Crystal & Symmetry & Case & Functional & Remark & Highest optical phonon frequency at Γ [cm-1] & observed \\
\hline
zirconium molybdenum oxide (ZrMo$_2$O$_8$) & C2/m & +2.25% [100]/[010] shear strain & PET-OMat-S+D3(BJ) (machine-learned potential) & without LO-TO splitting & 945 & - \\
ScZn3AlO6 & R3m & - & DFT (PBEsol) & without LO-TO splitting & 685 & - \\
nickel copper germanide (NiCuGe) & Amm2 & - & DFT (PBEsol) & without LO-TO splitting & 345 & - \\
strontium gold silicide (SrAuSi) & P$\bar{6}$m2 & - & HSE06 hybrid DFT & without LO-TO splitting & 273 & - \\
H$_4$NF-III & - & +4.5% [110]/[001] shear strain & DFT-LDA & without LO-TO splitting & 3013 & unstrained H4NF (P63mc): highest zone-centre phonon = 2876 cm⁻¹ (powder, Raman spectroscopy) \\
CdHg3S3Se & R3m & - & SevenNet-0 (machine-learned potential) & without LO-TO splitting & 260 & - \\
orthorhombic SiS$_2$ & - & - & PET-MAD-S 1.6+D3(BJ) (machine-learned potential) & without LO-TO splitting & 627 & highest zone-centre phonon = 630 cm⁻¹ (bulk chain structure of edge-sharing tetrahedra, Raman) \\
Pt3Ni2Au & P4/mmm & at 5 GPa & SevenNet-0 (machine-learned potential) & without LO-TO splitting & 228 & - \\
radium nickel bromide (RaNiBr$_6$) & R$\bar{3}$m & - & DFT (PBEsol) & without LO-TO splitting & 257 & - \\
inverse perovskite PbSr$_3$O & - & (110) plane strained biaxially by +1% & r2SCAN meta-GGA & without LO-TO splitting & 241 & - \\
ordered Cd$_{0.4}$Zn$_{0.6}$S$_{0.4}$Se$_{0.6}$ & R3m & (11$\bar{2}$0) plane strained biaxially by +2% & r2SCAN meta-GGA & without LO-TO splitting & 312 & - \\
Zn3SnS4 & P4/mmm & - & HSE06 hybrid DFT & without LO-TO splitting & 303 & - \\
ordered Mg$_{0.5}$Cd$_{0.5}$S & I$\bar{4}$2d & - & r2SCAN meta-GGA & without LO-TO splitting & 350 & - \\
Zr2CuGe & P4/mmm & - & HSE06 hybrid DFT & without LO-TO splitting & 262 & - \\
LiSr4B3N6 & Im-3m & - & DFT (PBEsol) & without LO-TO splitting & 1673 & - \\
intermetallic AgSn$_2$ & Fm$\bar{3}$m & (111) plane strained biaxially by -1.6% & HSEsol & without LO-TO splitting & 127 & - \\
Ba6ZrSe5O3 & Fmm2 & - & r2SCAN meta-GGA & without LO-TO splitting & 613 & - \\
calcium cadmium oxide (Ca$_2$CdO$_3$) & P$\bar{3}$m1 & lattice fixed to that of Ca$_2$MgO$_3$ & DFT (PBEsol) & without LO-TO splitting & 549 & - \\
CdBe7S5Se3 & P3m1 & +1% biaxial strain in the (0001) plane & DFT (PBEsol) & without LO-TO splitting & 630 & - \\
gamma-Mg$_2$GeO$_4$ & - & +3.6% uniaxial deformation along [001] & DFT (PBEsol) & without LO-TO splitting & 729 & unstrained Mg2GeO4 (Fd-3m): highest zone-centre phonon = 777 cm⁻¹ (powder, Raman) \\
pyrite-type MgO$_2$ & - & -1.5% uniaxial deformation along [001] & WC & without LO-TO splitting & 894 & - \\
Ti2CrN & R-3m & - & HSE06 hybrid DFT & doubtful; without LO-TO splitting & 591 & - \\
intermetallic NbCo$_2$Ni & P4/mmm & - & r2SCAN meta-GGA & without LO-TO splitting & 273 & - \\
Sb$_2$O$_5$ & Fdd2 & (001) plane strained biaxially by +2% & r2SCAN meta-GGA & without LO-TO splitting & 896 & - \\